Task: estimate the PET-MAD-S 1.6+D3(BJ) (machine-learned potential) result for Ge on the Sb site (GeSb) (site 2 of 2) in trigonal ordered In₀.₇₅Al₀.₂₅As₀.₅Sb₀.₅ (P3m1) (1 in every 8 substituted).
Answer: substitution energy 0.55 eV

Task: estimate the DD-r²SCANH result for Se on the Br site (SeBr) in cubic Fr₂LaAgBr₆ (Fm-3m) (1 in every 18 substituted).
Answer: theoretical largest E_g near the Fermi energy 3.362 eV, theoretical HOMO-LUMO gap 1.999 eV, net μ_spin per cell 1 Bohr magnetons and largest single-site spin moment (m_max) 0.414 Bohr magnetons

Task: estimate the DFT (LDA) result for cubic IrSbTe (001) (P2₁3) (film 6.4 angstroms in thickness).
Answer: electron affinity 4.61 eV

Q: What does AM05 give for monoclinic AgIn₂Te₃I (010) (Cm) (film 4.4 angstroms in thickness)?
A: The electron affinity is 3.47 eV.

Task: estimate the DFT-PBEsol result for Au substituting for Cu in Co2AgCu (I4/mmm) (1 in 9).
Answer: a-axis lattice constant 3.584 Å, unit-cell edge length c 7.774 Å, doped-site bond distance d_avg, averaged over the 12 nearest neighbours 2.663 Å and per-atom volume change ΔV/V_0 1.462 %

Task: estimate the DFT (r2SCAN) result for Sn substituting for Ti in Sc2TiInO (P4/mmm) (1 in 6).
Answer: a-axis lattice constant 4.401 Å, unit-cell edge length c 4.461 Å, doped-site bond distance d_avg, averaged over the 2 nearest neighbours 2.869 Å and per-atom volume change ΔV/V_0 3.345 %

Q: What does DFT (r2SCAN) give for W substituting for Zr in Y3ZrO (R-3m) (1 in 7)?
A: The substitution energy is 1.32 eV.

Task: estimate the DFT (LDA) result for a neutral native Au interstitial (Auᵢ) in monoclinic Sr₂Au₂Sb (C2/m) (30-atom supercell).
Answer: mean density of states in a window of roughly ±0.4 eV centred on E_F 0.383 states/eV per atom

Task: estimate the DFT (LDA) result for monoclinic InSn₃Bi (010) (P2₁/m) (film 8.0 angstroms in thickness) (remark: doubtful: the cells may differ in a second way, such as a distortion that only some of them made, so their differences needn't come from the stated change).
Answer: work function Φ 4.34 eV

Task: estimate the N12 result for P on the O site (PO) (next to 3 Sn) in monoclinic Mn₂Sn₃O₈ (C2/m) (1 in every 16 substituted) (remark: doubtful: it includes the strain energy of another functional's geometry).
Answer: substitution energy 3.81 eV

Task: estimate the DFT (r2SCAN) result for a neutral N interstitial in Sc8CN3S3 (R-3m) (30-atom cell).
Answer: mean density of states in a window of roughly ±0.4 eV centred on E_F 0.283 states/eV per atom

Task: estimate the MACE-MPA-0 (machine-learned potential) result for SrMg2Au4Al (R-3m) (remark: without LO-TO splitting).
Answer: highest Γ-point phonon frequency 235 cm^-1

Q: What does TM give for tetragonal TiAlIr₂Co₈ (P-4m2)?
A: The mean density of states in a window of roughly ±0.4 eV centred on E_F is 1.085 states/eV per atom, the spin polarization near E_F is -57.93 % and the largest single-site spin moment (m_max) is 1.638 Bohr magnetons.

Task: estimate the DFT (r2SCAN) result for a neutral Nb vacancy (VNb) in tetragonal MgNbPt₂ (P4/mmm) (32-atom simulation cell, with respect to the elemental phases) (remark: doubtful).
Answer: defect formation enthalpy ΔH_f 2.70 eV

Q: What does hybrid DFT (HSE06) give for trigonal Rh₇Co₂ (P-31m) (remark: not the ground state; doubtful: it includes the strain energy of another functional's geometry)?
A: The ΔE_f is -0.08 eV/atom.

Q: What does DFT (r2SCAN) give for the (100) surface of HfTaSi (P4/nmm) (7.6 Å film)?
A: The mean density of states in a window of roughly ±0.2 eV centred on E_F is 0.974 states/eV per atom.

Q: What does optPBE-vdW give for tetragonal Nb₆MoCr (100) (I4/mmm) (film 6.8 angstroms in thickness)?
A: The magnetic moment is 0.10 μB/atom.

Task: estimate the WC result for monoclinic HfO₂ (100) (C2/m) (film 7.7 angstroms in thickness).
Answer: theoretical lowest direct band-gap energy E_dir 4.105 eV
As measured, bulk HfO2 (monoclinic, P21/c) has a smallest direct gap of 5.61 eV (powder, 300 K, diffuse reflectance).

Q: What does DFT (r2SCAN) give for Pt on the Co site (PtCo) in tetragonal MnFe₂Co₂Ni₇ (P4/mmm) (1 in every 8 substituted)?
A: The mean density of states in a window of roughly ±0.4 eV centred on E_F is 0.572 states/eV per atom, the spin polarization near E_F is -47.75 %, the net μ_spin per cell is 69.22 Bohr magnetons and the largest single-site spin moment (m_max) is 3.571 Bohr magnetons.

Task: estimate the DFT (r2SCAN) result for B on the C site (BC) (next to 4 Ge) in monoclinic ordered Sn₀.₅Ge₂.₅C (Cm) (1 in every 8 substituted).
Answer: a-axis lattice constant 12.12 Å, b-axis length 3.656 Å, unit-cell edge length c 6.577 Å, doped-site bond distance d_avg, averaged over the 4 nearest neighbours 2.126 Å and per-atom volume change ΔV/V_0 0.408 %

Q: What does SevenNet-l3i5 (machine-learned potential) give for trigonal Ba₃SrNb₂O₉ (P-3m1)?
A: The C44 is 50.09 GPa, the VRH Poisson's ratio is 0.268, the longitudinal sound velocity v_l (polycrystalline) is 5.278 km/s, the v_t (polycrystal) is 2.972 km/s and the Θ_D (elastic) is 387.4 K.

Task: estimate the DFT (r2SCAN) result for tetragonal FeCoPdNi (P4mm).
Answer: mean density of states in a window of roughly ±0.4 eV centred on E_F 0.868 states/eV per atom, spin polarization near E_F -67.86 % and largest single-site spin moment (m_max) 3.023 Bohr magnetons

Q: What does hybrid DFT (HSE06) give for a neutral Y vacancy (VY) in cubic YGaF₆ (Fm-3m) (32-atom supercell)?
A: The theoretical largest E_g near the Fermi energy is 7.923 eV, the theoretical HOMO-LUMO gap is 0.060 eV, the net μ_spin per cell is 3 Bohr magnetons and the largest single-site spin moment (m_max) is 0.440 Bohr magnetons.

Q: What does hybrid DFT (HSE06) give for cubic LuCu₆O₈ (Fm-3m)?
A: The ΔE_f is -0.95 eV/atom.